Formula, Symmetry, Case, Theory, Remark, Result, experiment
Pb2SiC, P-6m2, -, DFT (LDA), -, "near-Fermi-level density of states (DOS, window half-width ≈ 0.2 eV) 0.689 states/eV per atom", -
Si3CO8, C2, "biaxial ε∥ = +0.75%, (001) plane", PBE0@PBE, -, theoretical minimum vertical band gap 8.611 eV, -
Zn3Mn2Ca, P6/mmm, -, DFT-PBE, -, highest spin magnetic moment among all atomic sites 3.360 μ_B, -
PdRuCo8, P2/m, -3% biaxial strain in the (010) plane, DFT-PBEsol, -, lattice constant a 5.972 Å; length of lattice vector b 2.589 Å; lattice parameter c 7.241 Å; density ρ 10.43 g cm⁻³; ⟨dNN⟩ 2.389 Å; minimum distance from Pd to its nearest neighbors 2.461 Å, -
cubic perovskite HfSrO3, -, -, MACE-MPA-0 (machine-learned potential), -, E_f -3.5 eV/atom, HfSrO3 (monoclinic): formation enthalpy -1827 kJ/mol
VTaO5, P21/m, "+3% equibiaxial strain in (010), other strain components zero", DFT-PBEsol, doubtful, conduction-band effective mass 2.28 m0, -
Hf2LaNaO6, Imm2, -, DFT-PBEsol, -, conduction-band effective mass 1.03 m0, -
TiCs2F6, P-3m1, -2.4% strain applied along the [1-100] axis, DFT (r2SCAN), -, E_strain 1.406 meV per atom; uniaxial stress σ (positive in tension) -0.865 GPa, -
Zr2HfN3, C2/m, -2% strain applied along the [001] axis, SevenNet-0 (machine-learned potential), -, V/N 12 A^3/atom, -
ordered In0.5Al0.5P0.5Sb0.5, R3m, "+2.4% equibiaxial strain in (0001), other strain components zero", DFT-PBEsol, -, ⟨dNN⟩ 2.595 Å; minimum distance from In to its nearest neighbors 2.569 Å; longest In bond length in the first coordination shell 2.750 Å, -
W6YP4Cl4, P-1, -1.6% strain applied along the [010] axis, DFT-PBE, -, "near-Fermi-level density of states (DOS, window half-width ≈ 0.4 eV) 0.259 states/eV per atom; E_strain 2.341 meV per atom; uniaxial stress σ (positive in tension) -2.395 GPa", -
YSc4GaN6, Cm, -, DFT (r2SCAN), -, E_f -1.8 eV/atom, -
Ba2ZnBi2, Ibam, -, optB86b-vdW, doubtful: the gap is so narrow that the bands may be crossed or inverted, theoretical bandgap 0.1 eV, -
SnCdO2, P4mm, -, DFT (LDA), doubtful: it includes the strain energy of another functional's geometry, E_f -1.2 eV/atom, -
2H-GaP, -, "biaxial ε∥ = +1.6%, (10-10) plane", DFT-PBE, -, V/N 21 A^3/atom, unstrained GaP (F-43m): volume 20.24 Å³/atom (diffraction)
CoMoSi, F-43m, "biaxial ε∥ = -3%, (001) plane", PET-OMat-S (machine-learned potential), -, E_strain 22.94 meV per atom; half-trace of the in-plane stress tensor (compression negative) -8.759 GPa, -
ordered Sc2Hf0.5Zr0.5O5, Amm2, -, DFT-PBEsol, -, theoretical minimum vertical band gap 4.572 eV, -
TaMo3N4, C2/m, -, DFT-PBEsol, -, mean distance between the tantalum site and the 6 closest atoms 2.176 Å, -
SnReS4, P-6m2, -, rVV10, doubtful: the cell is unstable against strain in DFT, stiffness matrix element C11 142.6 GPa; stiffness matrix element C12 86.66 GPa; stiffness matrix element C13 12.67 GPa; stiffness matrix element C33 51.79 GPa; stiffness matrix element C44 -24.07 GPa, -
VO2(R), -, "biaxial ε∥ = +1%, (001) plane", MACE-MPA-0 (machine-learned potential), -, E_strain 1.588 meV per atom; half-trace of the in-plane stress tensor (compression negative) 2.344 GPa, -
ZnO, -, -, WC, -, theoretical minimum vertical band gap 0.636 eV, band gap 3.2 eV (wurtzite)
ordered Hf0.6Ti0.4N, R-3m, +2% strain applied along the [0001] axis, DFT-PBE, -, V/N 11 A^3/atom, -
ordered Ge0.5Si0.5O2, Cmmm, -, RPBE+U, -, reciprocal of the direction-averaged inverse hole effective mass 1.367 m0, -
Al2NiAg, P-6m2, -, DFT (r2SCAN), -, V/N 14 A^3/atom, -